Computed values

compound	symmetry	case	theory	remark	result	expt.
Ba2NH(11-20) slab	P-3m1, no. 164	5.8 Å film	MS1	-	electron affinity χ 1.06 eV	-
RbBrCl2	P6_3/mmc, no. 194	-	DFT-r2SCAN	-	calculated widest band gap in the vicinity of the Fermi level 2.799 eV; calculated E_LUMO − E_HOMO 2.799 eV	-
Sn7CdO8	Pmm2, no. 25	-	rVV10	-	lowest optical-branch frequency at the BZ center (negative for an imaginary mode) 31.49 cm⁻¹	-
InSbSe3	P3m1	sheet, 1 layer	HSE06+D3	-	calculated minimum vertical band gap 1.752 eV	bulk InSbSe3 (Pnma): band gap 0.92 eV (optical measurement)
IrNb	P4/mmm, no. 123	lithium at the niobium position, 1 in 16	DFT-r2SCAN	-	D(E) averaged from about 0.4 eV below to about 0.4 eV above EF 0.784 states/eV per atom	-
MgZn7O8	C2	neutral Zn vacancy (site 2 of 4), 32-atom cell, from the pure elements	SevenNet-l3i5 (machine-learned potential)	-	defect formation enthalpy ΔHf 5.25 eV	-
Hg3MgSeTe3	Pmm2, no. 25	-	DFT-HSE06	-	hole effective mass mh* harmonically averaged over directions 0.376 m0	-
Sn2ZrS2Se4	Cm, no. 8	isolated sheet, 2 layers	HSE06+D3	doubtful	electron affinity χ 5.53 eV	-
Al5Ag4(100) slab	I4/mmm, no. 139	17.1 Å film	DFT-HSE06	doubtful	D(E) averaged from about 0.2 eV below to about 0.2 eV above EF 0.303 states/eV per atom	-
kyanite (Al2SiO5)	-	iridium at the aluminum position (site 1 of 4), 1 in 8	DFT-HSE06	-	cell parameter a 5.635 Å; b-axis lattice constant 7.190 Å; cell parameter along the c axis 7.875 Å; average nearest-neighbor distance at the 6-coordinate dopant site 2.029 Å; change in average atomic volume 2.536 %	-
PtMo2C	P-3m1, no. 164	sulfur at the carbon position, 1 in 9	SOGGA	doubtful: it includes the strain energy of another functional's geometry	substitution energy E_sub 1.85 eV	-
YScC3N6	Cm	-	DFT-PBEsol	-	one-third of the trace of the high-frequency dielectric tensor 5.246; directionally averaged long-wavelength refractive index 2.290	-
Cd2MgS2Se	Cm, no. 8	neutral cadmium vacancy defect (site 4 of 4), 36-atom cell	DD-r2SCANH	-	calculated widest band gap in the vicinity of the Fermi level 2.775 eV; calculated E_LUMO − E_HOMO 2.775 eV	-
Al3Pd2IrY3(10-10) slab	P-62m, no. 189	6.0 Å film	r2SCAN+SOC	-	WF 2.89 eV	-
AlPdMg2(0001) slab	P6_3/mmc, no. 194	17.2 Å film	mBEEF	doubtful: it includes the strain energy of another functional's geometry	surface energy per unit area 0.87 J m-2	-
Ag3Zn4Al4	P-1	neutral Ag vacancy (next to 2 Ag, 5 Al and 5 Zn), 33-atom cell, from the pure elements	DFT-HSE06	doubtful: it includes the strain energy of another functional's geometry	defect formation enthalpy ΔHf 0.53 eV	-